Calculations on Cs2SnHgCl6 in R-3 with PET-OMAD-S (machine-learned potential) yield a V/N of 31.0 Å^3/atom.

With HSE06, we obtain for Sn2Rh in I4/mcm (+2% biaxial strain in the (110) plane) a V/N of 19.9 Å^3/atom. When unstrained Sn2Rh (I4/mcm) is measured, the volume is 19.37 Å³/atom (diffraction).

Calculations on TiMo5Sb2 in P-4m2 with HSE06 yield a V/N of 16.2 Å^3/atom.

Calculations on Nb3Rh in Pm-3n (+1.5% biaxial strain in the (001) plane) with AM05 yield a V/N of 17.1 Å^3/atom. As measured, unstrained Nb3Rh (Pm-3n) has a volume of 16.73 Å³/atom (diffraction).

Calculations on Na4H2O2BrCl in Pm (-1% uniaxial strain along [010]) with PET-OMat-S (machine-learned potential) yield a V/N of 16.6 Å^3/atom.

Calculations on AgCuNb in P63/mmc with r²SCAN-L yield a V/N of 15.6 Å^3/atom.

Calculations on Ag3Ni in I4/mmm with HSE06 yield a V/N of 15.8 Å^3/atom.

Calculations on Nb6PtAu in Pm-3 with PET-OMAD-S (machine-learned potential) yield a V/N of 17.1 Å^3/atom.